First-principles data

Formula; Space group; Case; experimental value; Method; Remark; Result
GaBP2; R3m; +3% uniaxial strain along [11-20]; -; DFT-PBEsol; -; cell volume per atom 15.9 Å^3/atom
GaAl2P2As; Cm, No. 8; -; -; r2SCAN+D3(BJ); -; theoretical minimum direct energy gap 2.009 eV
hexagonal Na3Sb; P63/mmc, No. 194; ε_biax = -2% in the (0001) plane; "unstrained Na3Sb (P63/mmc): a = 5.366 Å; unstrained Na3Sb (hexagonal, P63/mmc): density = 2.67 g/cm³ (calculated density)"; DFT-r2SCAN; -; "unit cell dimension a 5.213 Å; mass density 2.836 g cm⁻³; mean nearest-neighbour distance 3.086 Å; min. Sb–1NN distance 3.010 Å; longest Sb bond length in the first coordination shell 3.401 Å"
AgInTe2; I-42d, No. 122; -; volume = 33.02 Å³/atom (diffraction); DFT-PBEsol; -; cell volume per atom 33.0 Å^3/atom
Ba2N; R-3m, No. 166; +2.4% biaxial strain in (0001), no Poisson relaxation; -; DFT-r2SCAN; -; "(ρλ)_ab 29.82 10⁻¹⁶ Ω m²; ρλ along the c-axis 763.2 10⁻¹⁶ Ω m²; total energy per atom referenced to zero strain 7.938 meV per atom; mean in-plane normal stress in the tension-positive convention 1.506 GPa"
rock-salt CaSe; -; ε_biax = -3% in the (001) plane; -; DFT-PBEsol; -; "hole conductivity effective mass (directional harmonic mean) 0.362 m₀; total energy per atom referenced to zero strain 21.31 meV per atom; mean in-plane normal stress in the tension-positive convention -4.819 GPa"
zinc-blende AlP; -; -; band gap = 2.45 eV (300 K, indirect); DFT-PBE; -; theoretical electronic band gap 1.64 eV
Mg2Si; Fm-3m; -1.6% biaxial strain in the (001) plane; unstrained Mg2Si (Fm-3m): volume = 21.22 Å³/atom (diffraction); DFT (LDA); -; cell volume per atom 19.9 Å^3/atom
B3 ZnO; -; ε_biax = +3% in the (111) plane; -; DFT (LDA); -; "total energy per atom referenced to zero strain 16.26 meV per atom; mean in-plane normal stress in the tension-positive convention 7.491 GPa"
Pt3Ga; I4/mcm; -; -; DFT-PBEsol; -; "elastic modulus C33 320.6 GPa; elastic modulus C44 94.81 GPa; Hill-averaged Poisson ratio 0.365; aggregate compressional wave velocity VP 4.319 km/s; S-wave velocity of the polycrystalline material 1.992 km/s; θD from elastic constants 272.5 K"
B1 LiCl; -; +3.6% biaxial strain in (001), no Poisson relaxation; -; DFT-r2SCAN; -; electron effective mass m* 0.46 m₀
MgZnO2; R-3m; +1.5% biaxial strain in the (11-20) plane; -; DFT-PBEsol; -; "total energy per atom referenced to zero strain 4.240 meV per atom; mean in-plane normal stress in the tension-positive convention 4.943 GPa"
B1 MgSe; -; -; bulk modulus = 62.8 GPa (powder, energy-dispersive X-ray diffraction under pressure); DFT-PBEsol; -; B0 66 GPa
orthorhombic FeSe2; -; -1% [001] uniaxial strain; -; DFT-PBEsol; -; "longest Se bond length in the first coordination shell 2.563 Å; average lateral strain 0.247 %"
ordered AlP0.25As0.75; I-42m, No. 121; -; -; GFN1-xTB (tight binding); -; B0 68 GPa
Hf2Ge; I4/mcm, No. 140; ε_biax = +0.75% in the (001) plane; -; DFT-PBEsol; -; cell volume per atom 19.0 Å^3/atom
LiBGeO4; I-4, No. 82; ε_biax = -0.8% in the (001) plane; -; DFT-PBEsol; -; "lowest zone-center optical phonon frequency (negative if imaginary) 231.3 cm^-1; lattice thermal conductivity at 300 K, averaged over x, y and z 21.05 W/(m K); lattice thermal conductivity perpendicular to the c axis at 300 K 20.79 W/(m K); lattice thermal conductivity κL along c at 300 K 21.59 W/(m K); average lattice thermal conductivity of the isotopically pure crystal at 300 K 21.92 W/(m K)"
LaPb3; Pm-3m, No. 221; -; -; DFT (LDA); doubtful; density of electronic states g(E) within roughly 0.4 eV on either side of the Fermi level 0.554 states/eV per atom
WTaC2; P3m1, No. 156; -; -; DFT-r2SCAN; -; enthalpy of formation 0.20 eV/atom
NbWCo6; P-6m2, No. 187; -; -; WC; -; enthalpy of formation -0.18 eV/atom
LaYNb2O8; C2; -; -; PET-OMAD-S (machine-learned potential); -; "S-wave velocity of the polycrystalline material 2.971 km/s; θD from elastic constants 422.0 K"
ordered Ge0.25Si0.75; P3m1, No. 156; -1.5% [0001] uniaxial strain, lateral dimensions fixed; -; HSE06@PBE; -; theoretical minimum direct energy gap 1.211 eV
α-Ge; -; ε_biax = +0.75% in the (001) plane; -; GFN1-xTB (tight binding); -; "density of electronic states g(E) within roughly 0.2 eV on either side of the Fermi level 0.023 states/eV per atom; total energy per atom referenced to zero strain 0.878 meV per atom; mean in-plane normal stress in the tension-positive convention 0.760 GPa"
shandite Ni3Sn2S2; -; ε_biax = -0.75% in the (0001) plane; -; DFT-PBEsol; -; out-of-plane strain ε⊥ for the (0001) orientation 0.499 %